| Crystal | Space group | System | Method | Computed band gap [eV] | lab value |
|---|---|---|---|---|---|
| beta-Ga2Se3 | Cc | -2.25% biaxial strain in the (001) plane | HSE06@PBE | 2.02 | unstrained Ga2Se3 (Cc): band gap = 2.28 eV (optical absorption edge) |
| open-framework Si (Si24) | - | at 4 GPa | GFN1-xTB (tight binding) | 0.41 | Si (Cmcm) at ambient pressure: band gap = 1.29 eV (powder, optical absorption edge) |
| AlGa3O6 | Cm | +2% uniaxial strain along [001] | DFT (PBE) | 2.33 | Al0.5Ga1.5O3 (alloy, monoclinic beta, C2/m): band gap = 5.15 eV (film, XPS energy loss onset) |
| trigonal SnSi₅C₆ | P3m1 | +0.8% uniaxial strain along [0001] | DFT (PBE) | 0.74 | - |
| VNb3N4 | R-3m | at 5 GPa | DFT (PBE) | 0.00 | - |
| hexagonal GeBeSeTe | P6̄m2 | - | SCAN | 0.00 | - |
| trigonal SiGe | P3m1 | +2% biaxial strain in the (10-10) plane | PBEsol0 | 1.40 | Si0.5Ge0.5 (alloy, amorphous): optical gap = 1.43 eV (film, hydrogenated a-Si,Ge:H, about 50 at.% Ge, magnetron sputtered, Tauc plot) |
| δ′-Ti₂N | I4₁/amd | -1% biaxial strain in the (001) plane | DFT (PBEsol) | 0.00 | - |